[DFT-LDA] Cs2H2FCl3 in Fmm2, +1.2% strain applied along the [100] axis: mean atomic volume = 25.1 Å³ per atom
[GGA-PBEsol] NiCrBaAs2 in I-4m2: magnetic moment = 0.38 μB per atom
[MACE-MPA-0+D3(BJ) (machine-learned potential)] TaS2IBr in P-1: mean atomic volume = 25.1 Å³ per atom
[r²SCAN] Al2Pt2La in I4/mmm: formation energy = -1.21 eV per atom
[GGA-PBEsol] Ga3Pd2 in P-3m1: formation energy = -0.56 eV per atom
[DFT-LDA] AgCd in P4/nmm: calculated VBM–CBM gap = 0.00 eV [measured: AgCd (Pm-3m): band gap = 0 eV (metallic, no gap)]
[WC] Rh4W in I4/m: mean atomic volume = 14.0 Å³ per atom
[r²SCAN] 2H delafossite AlCuO2, (10-10)-plane biaxial strain: +1.6%, cell clamped out of plane (remark: without LO-TO splitting): ω_max(Γ) = 833 1/cm [measured: unstrained AlCuO2 (delafossite, R-3m): highest zone-centre phonon = 767 cm⁻¹ (powder, Raman spectroscopy)]
[r²SCAN] Ga4Al3P3Sb4 in R3m, +6.75% shear strain between [0001] and [1-100]: ⟨dNN⟩ = 2.463 angstrom, shortest bond length from Al to its first coordination sphere = 2.366 angstrom, d_max from Al to its first coordination shell = 2.674 angstrom
[OFR2] ordered NiGe0.5Si0.5 in Pmc2_1: mean atomic volume = 12.5 Å³ per atom
[GGA-PBEsol] InTi in Pmma: mean atomic volume = 18.6 Å³ per atom
[HSE] Ga2Ni3Mn in P-3m1, (0001)-plane biaxial strain: +1.5%, cell clamped out of plane: density of states within about 0.2 eV of the Fermi energy = 0.366 states/eV per atom, spin polarization P close to the Fermi level = -39.52 %, largest atomic spin magnetic moment = 4.213 μB